Simulation summary

* Cu3Au-type Pt3Mn, spin-polarized, FM: LDA magnetic moment 1.02 μB/atom; vs experimental value: Pt3Mn (Pm-3m): net moment 1.01 μB/atom (give or take 0.08, on a bulk sample)
* HfVS3Se, sheet, on the lattice of HfSnS3Se: HSE06 magnetic moment 0.17 μB/atom
* rhombohedral AgCrSSe in No. 160, pressure: 6 GPa: SCAN magnetic moment 0.75 μB/atom
* NiN6H12O4 in C2/m, +2.4% uniaxial strain along [010]: r2SCAN+rVV10 magnetic moment 0.09 μB/atom
* tetragonal MnFePtNi5 in No. 123: BLYP magnetic moment 1.23 μB/atom
* orthorhombic Li5VO4 in No. 31: r2SCAN magnetic moment 0.00 μB/atom
* HfVN2 in P4/mmm, spins ferromagnetic: SCAN magnetic moment 0.53 μB/atom
* Ti6PtPd in P4/mmm: WC magnetic moment 0.16 μB/atom
* VSnSe4 in P-3m1, +3.6% shear strain between [1-100] and [0001]: r2SCAN magnetic moment 0.19 μB/atom
* hexagonal Mn2As in No. 189: PBE magnetic moment 1.68 μB/atom
* CoCO3 in R-3c, -1.5% uniaxial strain along [0001]: HSE06 magnetic moment 0.00 μB/atom
* orthorhombic MnFeCo3Pd3 in No. 47: optB88-vdW magnetic moment 1.36 μB/atom
* orthorhombic FeGeSi in No. 46, ferromagnetic (001) planes stacked antiferromagnetically: LDA magnetic moment 0.00 μB/atom
* orthorhombic MnTe in No. 63, -3% [010] uniaxial strain, lateral dimensions fixed: PBEsol magnetic moment 0.00 μB/atom
* cubic Co2CuSn in No. 216, pressure: 1.5 GPa: PBEsol magnetic moment 0.61 μB/atom
* orthorhombic TiRuO4 in No. 31, -0.75% uniaxial strain parallel to [001]: PBE magnetic moment 0.03 μB/atom
* hexagonal VSnS2Se2 in No. 187, pressure: 6 GPa: PBE+D3(BJ) magnetic moment 0.10 μB/atom
* monoclinic LiFeZr2F11 in No. 12: r2SCAN magnetic moment 0.27 μB/atom
* tetragonal FeCl2 in No. 136, -0.8% equibiaxial strain in (001): PBE (remark: not the ground state) magnetic moment 1.33 μB/atom; vs experimental value: unstrained FeCl2 (R-3m): saturation moment per atom 1.467 μB (single crystal, in a saturating field, 4.2 K, saturation magnetisation above the metamagnetic transition)
* CoPdCu in P-3m1, +0.75% biaxial strain in the (0001) plane: LAK magnetic moment 0.72 μB/atom
* hexagonal Co6AgNi in No. 187: revTPSS magnetic moment 1.40 μB/atom
* monoclinic NaVNbO4 in No. 5: r2SCAN magnetic moment 0.21 μB/atom
* hexagonal DyZnTl in No. 194: r2SCAN+D3(BJ)-ATM magnetic moment 1.70 μB/atom
* MnCoPt3Pd3 in P-4m2, on the lattice of MnCoPt3Ni3: r2SCAN magnetic moment 1.00 μB/atom